Calculated properties

[DFT (PBEsol)] tetragonal Cu2BiInSe4 [No. 121]: ΔEf = -0.26 eV per atom
[r2SCAN meta-GGA] orthorhombic Zr3Ta5N8 [No. 38], on the lattice of Ta5Nb3N8: density of electronic states g(E) within roughly 0.4 eV on either side of the Fermi level = 0.313 states/eV per atom, arithmetic mean of the Voigt and Reuss shear moduli = 214.0 GPa, Young's modulus E in the Hill approximation = 539.2 GPa, νH = 0.260, speed of sound (longitudinal, polycrystalline) = 7.233 km/s, polycrystalline transverse sound velocity = 4.119 km/s
[RPA@r2SCAN] rhombohedral HgAlBSnO6 [No. 146] (remark: doubtful: it includes the strain energy of another functional's geometry): ΔEf = -1.93 eV per atom
[PET-OMat-S (machine-learned potential)] tetragonal Nb5Mn4Rh [No. 123] (remark: without LO-TO splitting): top zone-centre optical mode = 280 cm^-1
[WC] rhombohedral Na3InCl6 [No. 148]: V/N = 25.9 A^3/atom
[DFT-LDA] Mg2GeO4 [I-42d], -3% biaxial strain in the (001) plane: computed band gap = 3.28 eV [experiment: Mg2GeO4 (spinel, Fd-3m): optical gap 5.1 eV (film, spectroscopic ellipsometry)]
[DFT-LDA] trigonal Sn2TiS4Se2 [No. 156]: V/N = 21.3 A^3/atom
[DFT-LDA] HfPdCo [I4mm]: density of electronic states g(E) within roughly 0.2 eV on either side of the Fermi level = 1.285 states/eV per atom, ⟨vF⟩ = 1.761 10⁵ m/s, spin polarization ratio near the Fermi energy = -41.59 %, largest single-site spin moment (m_max) = 0.912 μB
[MS-PBEl] trigonal TaSiGe [No. 151], -2.4% uniaxial strain along [0001], other dimensions held: density of electronic states g(E) within roughly 0.2 eV on either side of the Fermi level = 0.327 states/eV per atom
[rVV10] monoclinic C24H28N2O4 [No. 15], at 3 GPa: V/N = 7.8 A^3/atom [experiment: C24H28N2O4 (C2/c) at ambient pressure: volume 9.47 Å³/atom (173 K, diffraction)]
[DFT (PBEsol)] rhombohedral Mg3HgZnS5 [No. 160], +1% biaxial strain in the (11-20) plane: computed lowest direct band-gap energy E_dir = 1.103 eV
[r2SCAN meta-GGA] monoclinic Mg5ZrTa3 [No. 15]: ΔEf = 0.14 eV per atom
[GFN1-xTB (tight binding)] rhombohedral SnGe3Si10 [No. 160], -1% biaxial strain in the (0001) plane: density of electronic states g(E) within roughly 0.4 eV on either side of the Fermi level = 0.109 states/eV per atom
[vdW-DF-cx] TaCo3 [P63/mmc]: density of electronic states g(E) within roughly 0.2 eV on either side of the Fermi level = 0.956 states/eV per atom
[PET-OMAD-S (machine-learned potential)] rhombohedral In4Al3As6Sb [No. 160] (remark: without LO-TO splitting): top zone-centre optical mode = 355 cm^-1
[DFT (PBEsol)] ZrSeTe [I212121], +0.5% uniaxial strain along [010]: E_onset (α = 10 μm⁻¹) = 1.550 eV, optical reflectivity at a wavelength of 589 nm = 38.10 %, index of refraction at 589 nm = 3.760, 589 nm extinction coefficient = 1.281, index of refraction at 193 nm = 1.482, 193 nm extinction coefficient = 1.250